DFT results

| crystal | symmetry | case | measured | functional | remark | result |
|---|---|---|---|---|---|---|
| Sc4CoAu2Ga | R-3m, No. 166 | - | - | PET-OMat-S (machine-learned potential) | - | shear modulus (Hill average) 30.89 GPa; Young's modulus (Hill average) 83.72 GPa; elastic constant C11 146.8 GPa; elastic constant C12 81.06 GPa; elastic constant C13 63.90 GPa; elastic constant C33 156.3 GPa |
| AuPd2CoSn2 | P3m1, No. 156 | - | - | PET-OMat-S (machine-learned potential) | - | shear modulus (Hill average) 23.37 GPa; Young's modulus (Hill average) 65.94 GPa; elastic constant C11 180.5 GPa; elastic constant C12 115.3 GPa; elastic constant C13 94.35 GPa; elastic constant C33 152.2 GPa |
| ZrTi2V6 | C2/m, No. 12 | lattice parameters set to ZrTi2Nb6 values | - | PET-OMat-S (machine-learned potential) | - | shear modulus (Hill average) 15.73 GPa; Young's modulus (Hill average) 41.57 GPa; Poisson's ratio (Hill average) 0.322; longitudinal speed of sound in a polycrystal 3.492 km/s; transverse speed of sound in a polycrystal 1.791 km/s; elastic Debye temperature 225.7 K |
| hafnium disulphide (HfS2) | Pca21, No. 29 | - | - | PBEsol | - | shear modulus (Hill average) 47.39 GPa; Young's modulus (Hill average) 123.0 GPa; Poisson's ratio (Hill average) 0.298; longitudinal speed of sound in a polycrystal 4.829 km/s; transverse speed of sound in a polycrystal 2.592 km/s |
| MgY2Ag | Amm2, No. 38 | - | - | PET-OMat-S (machine-learned potential) | - | shear modulus (Hill average) 13.96 GPa; Young's modulus (Hill average) 38.00 GPa; energy relative to the P4/mmm structure 74.89 meV/atom; Poisson's ratio (Hill average) 0.361; longitudinal speed of sound in a polycrystal 3.613 km/s; transverse speed of sound in a polycrystal 1.684 km/s |
| ScTi2N3 | P-3m1, No. 164 | - | - | PET-OMAD-S (machine-learned potential) | - | shear modulus (Hill average) 176.4 GPa; Young's modulus (Hill average) 424.3 GPa; elastic constant C11 457.9 GPa; elastic constant C12 110.7 GPa; elastic constant C13 139.3 GPa; elastic constant C33 448.6 GPa |
| RbMg3CdP3 | Pmm2, No. 25 | - | - | PET-OMat-S (machine-learned potential) | - | shear modulus (Hill average) 15.96 GPa; Young's modulus (Hill average) 40.53 GPa; Poisson's ratio (Hill average) 0.270; longitudinal speed of sound in a polycrystal 4.087 km/s; transverse speed of sound in a polycrystal 2.295 km/s; elastic Debye temperature 260.3 K |
| Mg4MnPd5 | P4/mmm, No. 123 | - | - | SevenNet-l3i5 (machine-learned potential) | not the ground state | shear modulus (Hill average) 28.23 GPa; Young's modulus (Hill average) 78.52 GPa; elastic constant C11 148.4 GPa; elastic constant C12 97.85 GPa; elastic constant C13 112.0 GPa; elastic constant C33 138.9 GPa |
| Co8Pt | I4/mmm | - | - | MEAM (force field) | - | shear modulus (Hill average) 81.43 GPa; Young's modulus (Hill average) 215.3 GPa; elastic constant C11 318.1 GPa; elastic constant C12 133.3 GPa; elastic constant C13 157.1 GPa; elastic constant C33 283.8 GPa |
| Ca2Cu2Cr2TeS5 | Pm | - | - | PET-OMat-S (machine-learned potential) | - | shear modulus (Hill average) 28.21 GPa; Young's modulus (Hill average) 73.06 GPa; Poisson's ratio (Hill average) 0.295; longitudinal speed of sound in a polycrystal 4.769 km/s; transverse speed of sound in a polycrystal 2.573 km/s; elastic Debye temperature 317.9 K |
| LN (LiNbO3) | R-3c, No. 167 | lattice parameters set to LiUO3 values | unstrained LiNbO3 (R3c): Young's modulus 170 GPa; unstrained LiNbO3 (trigonal, R3c): shear modulus 66.2 GPa (single crystal, 293 K, Hill average of single-crystal constants, adiabatic, resonance) | PBEsol | - | shear modulus (Hill average) 72.95 GPa; Young's modulus (Hill average) 151.1 GPa; elastic constant C11 117.1 GPa; elastic constant C12 -7.67 GPa; elastic constant C13 26.14 GPa |
| Mg3RuPd2InPb2 | Amm2 | - | - | PET-MAD-S 1.6 (machine-learned potential) | - | shear modulus (Hill average) 27.94 GPa; Young's modulus (Hill average) 75.35 GPa; Poisson's ratio (Hill average) 0.349; longitudinal speed of sound in a polycrystal 3.705 km/s; transverse speed of sound in a polycrystal 1.786 km/s; elastic Debye temperature 222.8 K |
| Cu2ZnSiSSe3 | Cc, No. 9 | - | - | PET-OMAD-S (machine-learned potential) | - | shear modulus (Hill average) 30.44 GPa; Young's modulus (Hill average) 80.35 GPa; highest zone-centre vibration of the computed cell 449.7 cm⁻¹; energy relative to the Cm order with 67% unlike pairs 3.121 meV/atom; Poisson's ratio (Hill average) 0.320; longitudinal speed of sound in a polycrystal 4.742 km/s |
| In3GaSe3S | R3m, No. 160 | - | - | SevenNet-l3i5+D3(BJ) (machine-learned potential) | - | shear modulus (Hill average) 12.45 GPa; Young's modulus (Hill average) 32.95 GPa; elastic constant C11 66.88 GPa; elastic constant C12 33.84 GPa; elastic constant C13 12.92 GPa; elastic constant C33 42.03 GPa |
| Ba2CdSeO6 | Fm-3m, No. 225 | - | - | PBEsol | - | shear modulus (Hill average) 62.78 GPa; Young's modulus (Hill average) 161.8 GPa; elastic constant C11 215.1 GPa; elastic constant C12 83.92 GPa; elastic constant C44 60.97 GPa; Poisson's ratio (Hill average) 0.289 |
| Co2Pt2Cu3 | R3m, No. 160 | - | - | EAM (force field) | - | shear modulus (Hill average) 48.99 GPa; Young's modulus (Hill average) 133.5 GPa; elastic constant C11 249.5 GPa; elastic constant C12 133.5 GPa; elastic constant C13 106.2 GPa; elastic constant C33 264.0 GPa |
| MgPd4Pt4 | I4/mmm | - | - | PET-OMat-S (machine-learned potential) | - | shear modulus (Hill average) 56.90 GPa; Young's modulus (Hill average) 154.4 GPa; elastic constant C11 299.3 GPa; elastic constant C12 101.8 GPa; elastic constant C13 148.8 GPa; elastic constant C33 225.9 GPa |
| Co7Ag | Fmm2 | - | - | MACE-MPA-0 (machine-learned potential) | - | shear modulus (Hill average) 71.07 GPa; Young's modulus (Hill average) 187.8 GPa; Poisson's ratio (Hill average) 0.321; longitudinal speed of sound in a polycrystal 5.432 km/s; transverse speed of sound in a polycrystal 2.788 km/s; elastic Debye temperature 408.2 K |
| Pd4AgAu2 | C2, No. 5 | chemically ordered, C2 | - | PET-OMat-S (machine-learned potential) | - | shear modulus (Hill average) 35.37 GPa; Young's modulus (Hill average) 98.03 GPa; highest zone-centre vibration of the computed cell 188.1 cm⁻¹; energy relative to the C2/c order -0.756 meV/atom; Poisson's ratio (Hill average) 0.386; longitudinal speed of sound in a polycrystal 3.757 km/s |
| TiIr2B4 | Immm, No. 71 | - | - | PET-OMat-S (machine-learned potential) | - | shear modulus (Hill average) 133.0 GPa; Young's modulus (Hill average) 344.9 GPa; Poisson's ratio (Hill average) 0.296; longitudinal speed of sound in a polycrystal 6.240 km/s; transverse speed of sound in a polycrystal 3.357 km/s; elastic Debye temperature 525.8 K |
| ScIn2Al2Sb5 | R3m | - | - | PET-OMAD-S (machine-learned potential) | - | shear modulus (Hill average) 13.87 GPa; Young's modulus (Hill average) 37.82 GPa; elastic constant C11 71.74 GPa; elastic constant C12 31.92 GPa; elastic constant C13 31.50 GPa; elastic constant C33 82.34 GPa |
| SrHfTeO6 | P312, No. 149 | - | - | N12 | - | shear modulus (Hill average) 45.62 GPa; Young's modulus (Hill average) 118.0 GPa; elastic constant C11 222.9 GPa; elastic constant C12 109.3 GPa; elastic constant C13 49.98 GPa |
| L12 Ni3Ge | Pm-3m, No. 221 | lattice parameters set to Mn3Ge values | unstrained Ni3Ge (L12, Pm-3m): C11 263 GPa, C44 103 GPa; unstrained Ni3Ge (Pm-3m): C12 143 GPa (single crystal) | PET-OMat-S (machine-learned potential) | - | shear modulus (Hill average) 66.25 GPa; Young's modulus (Hill average) 170.5 GPa; elastic constant C11 201.3 GPa; elastic constant C12 99.26 GPa; elastic constant C44 78.92 GPa; Poisson's ratio (Hill average) 0.287 |
| Ti4AsSb2Bi | P2/m, No. 10 | - | - | MACE-MPA-0 (machine-learned potential) | - | shear modulus (Hill average) 36.41 GPa; Young's modulus (Hill average) 95.39 GPa; Poisson's ratio (Hill average) 0.310; longitudinal speed of sound in a polycrystal 4.304 km/s; transverse speed of sound in a polycrystal 2.258 km/s; elastic Debye temperature 273.0 K |